First-principles data

| Formula | Space group | Theory | Calculated band gap [eV] | lab value |
|---|---|---|---|---|
| ScVBr6 | P-31m | vdW-DF-cx | 0.00 | - |
| niobium carbide (NbC) | P63/mmc | AM05 | 0.00 | NbC (phase not stated): band gap 0 eV (a metal, no gap) |
| wurtzite indium phosphide | - | GW (G0W0 from LDA) | 1.01 | InP (P63mc): band gap 1.42 eV (nanostructure, 300 K, photoluminescence) |
| BiAl3O6 | R3 | r2SCAN meta-GGA | 3.10 | - |